Simulation summary

Within PBEsol+SOC, TiZn₂Sb (titanium zinc antimonide) [#119] is found to have a density of states within about 0.2 eV of the Fermi level of 0.500 states/eV per atom and a mean Fermi velocity of 3.842 10⁵ m/s.
Within PBEsol, ScAsSSe3 [P1] (remark: without LO-TO splitting) is found to have a highest zone-center phonon of 405 cm-1.
Within PET-MAD-S 1.6 (machine-learned potential), WRu3 [P4/mmm] is found to have a formation energy of 0.14 eV/atom.
Sr₂AgCuAs₂ (strontium silver copper arsenide) [#187] was studied in r2SCAN, where its calculated smallest direct gap equals 0.207 eV.
Within HSE06, the Cd-La-Zn compound Cd₂LaZn₃ [#191] (remark: doubtful: it includes the strain energy of another functional's geometry) is found to have a formation energy of -0.25 eV/atom.
Within LDA, TiTaMo2Ge2 [P4mm] is found to have a density of states within about 0.2 eV of the Fermi level of 0.708 states/eV per atom.
Within PBEsol, Ba₂HgO₂Br₂ [#12] is found to have an electron effective mass of 0.50 m_e.
Zr₂InN (zirconium indium nitride) [#160] was studied in r2SCAN+SOC, where its density of states within about 0.2 eV of the Fermi level equals 0.424 states/eV per atom and its mean Fermi velocity equals 4.183 10⁵ m/s.
Within r2SCAN+D3(BJ), cinnabar-type HgO (+1.6% uniaxial strain along [0001]) is found to have a lowest optical phonon at the zone centre (negative if imaginary) of 38.10 cm⁻¹.
Within r2SCAN, NiAs-type BaO [#194] (remark: without LO-TO splitting) is found to have a highest zone-center phonon of 432 cm-1. In the lab, BaO (Fm-3m) shows a highest zone-centre phonon of 146 cm⁻¹ (infrared TO mode).
Within r2SCAN, Li₉NS₃ [#221] is found to have a volume of 12.5 Å³/atom.
Within PBEsol, PdAl2 [Fm-3m] (+3.6% biaxial strain in the (001) plane, other dimensions held) (remark: without LO-TO splitting) is found to have a highest zone-center phonon of 267 cm-1.
Within r2SCAN+D3(BJ), GaSbOS2 [P4/nmm] is found to have a volume of 18.4 Å³/atom.
Within GAM, the Mg-Zn-Al compound MgZnAl [#216] is found to have a volume of 19.7 Å³/atom.
Within MS-PBEl, LuNiSiN [#129] is found to have a density of states within about 0.2 eV of the Fermi level of 0.305 states/eV per atom.
Within r2SCAN+D3(BJ), BiSbSe₃ [#31] is found to have a volume of 28.1 Å³/atom.